First-principles data

When CsSe3 [P-1, #2] is calculated with MS-B86bl (remark: doubtful: it includes the strain energy of another functional's geometry), the E_form is -0.55 eV atom⁻¹.
When neutral interstitial Zr (Zr_i) in Zr8C4O [P-4m2, #115] (pure-element reservoirs, 26-atom supercell) is calculated with SevenNet-l3i5 (machine-learned potential), the formation enthalpy is 5.49 eV.
We ran TM on a substitutional Sb impurity at the Ir site (SbIr) in RhIr2Te6 [C2/m, #12] (1 out of 12) and found that its N(E) within ~0.4 eV of EF is 0.343 states/eV per atom.
We ran r2SCAN+D3(BJ)-ATM on As substituting for Te (next to 2 Sb and 1 Sc) in ScSbSe2Te [P1] (1 in 6) and found that its substitution energy E_sub is 0.99 eV.
When Pd2In3 [P-3m1, #164] is calculated with MS-PBEl, the N(E) within ~0.4 eV of EF is 0.268 states/eV per atom.
We ran r2SCAN meta-GGA on La2O3-type uranium sesquinitride(0001) surface (t_film = 17.0 Å) and found that its electron work function is 4.08 eV.
When a neutral vacancy on the O sublattice (VO) (site 1 of 3) in CdSnGeO5 [C2/c, #15] (supercell size: 32 atoms) is calculated with DD-PBE0, the computed largest Eg near the Fermi energy is 3.181 eV and the computed gap between the highest occupied and lowest unoccupied levels is 3.181 eV.
When a neutral vacancy on the Sn sublattice (VSn) in BeZnSn2As4 [I-42m, #121] (pure-element reservoirs, 32-atom supercell) is calculated with DFT (PBEsol), the formation enthalpy is 3.52 eV.
When a neutral vacancy on the Si sublattice (VSi) (site 3 of 3) in SiO2 (silica) [P1, #1] (supercell size: 48 atoms) is calculated with HSE06 hybrid DFT, the computed largest Eg near the Fermi energy is 6.387 eV and the computed gap between the highest occupied and lowest unoccupied levels is 6.387 eV. Experiment gives undoped SiO2 (phase not stated) a band gap of 9.0 eV (300 K).
When AgCuF6 [R-3, #148] is calculated with SevenNet-0 (machine-learned potential) (remark: without LO-TO splitting), the highest Γ-point phonon frequency is 398 cm-1.
We ran HSE06 hybrid DFT on a substitutional Sr impurity at the Cs site (SrCs) (site 2 of 3) in Cs3KS2 [P-4m2, #115] (1 out of 12) and found that its computed largest Eg near the Fermi energy is 2.190 eV, its net spin magnetization integrated over the cell is 1 Bohr magnetons and its largest on-site spin moment is 0.008 Bohr magnetons.
When SrAs2O6(10-11) surface [P6_3/mcm, #193] (t_film = 7.9 Å) is calculated with HSE06 hybrid DFT, the computed band gap is 5.01 eV.
When In3Al4P4Sb3 [R3m, #160] is calculated with DFT (PBEsol), the N(E) within ~0.4 eV of EF is 0.148 states/eV per atom.
When a substitutional Ir impurity at the Pd site (IrPd) in ZrPd2O6 [P-31m, #162] (1 out of 6) is calculated with DFT (PBEsol), the substitution energy E_sub is -0.58 eV.
When a substitutional In impurity at the Al site (InAl) (site 7 of 8) in Al8PAs3Sb4 [Pm, #6] (1 out of 16) is calculated with HSE06 hybrid DFT, the computed largest Eg near the Fermi energy is 1.206 eV and the computed gap between the highest occupied and lowest unoccupied levels is 1.206 eV.
When La2YIrO7 [Ama2, #40] is calculated with HSE06 hybrid DFT (remark: doubtful: it includes the strain energy of another functional's geometry), the E_form is -2.72 eV atom⁻¹.
When the (001) surface of Lu5Ir2 [C2/c] (7.0 Å film) is calculated with DFT (PBEsol), the N(E) within ~0.2 eV of EF is 0.854 states/eV per atom.
We ran r2SCAN meta-GGA on a neutral Ta-on-Mo antisite defect (TaMo) (next to 4 Mo and 4 Ta) in Ta2Mo3 [R-3m, #166] (supercell size: 35 atoms) and found that its N(E) within ~0.4 eV of EF is 0.500 states/eV per atom.
When ZrW2O8 [P-3m1] is calculated with HSE12s+SOC, the computed minimum direct energy gap is 5.047 eV. When ZrW2O8 (P213) is measured, the band gap is 4.0 eV.
We ran r2SCAN+D3(BJ) on Ca substituting for Ga (site 1 of 2) in gamma-GaSe [R3m] (1 in 14) and found that its substitution energy E_sub is -0.95 eV.
We ran r2SCAN meta-GGA on PtNi6 [R-3, #148] and found that its a is 6.663 angstrom, its c is 6.180 angstrom, its density is 11.47 g cm⁻³, its ⟨dNN⟩ is 2.475 angstrom and its mean separation ⟨d⟩ between nickel and its 12 closest neighbors is 2.517 angstrom.
We ran PET-MAD-S 1.6 (machine-learned potential) on Cs2AgBiI5Br [I4mm, #107] and found that its Debye temperature (elastic) is 121.3 K.
When a substitutional O impurity at the N site (ON) in Mo3N2 [R-3m, #166] (1 out of 14) is calculated with r2SCAN meta-GGA, the N(E) within ~0.4 eV of EF is 0.528 states/eV per atom.
When La2CoCuC [P4/mmm, #123] is calculated with DFT (PBEsol), the N(E) within ~0.4 eV of EF is 0.620 states/eV per atom.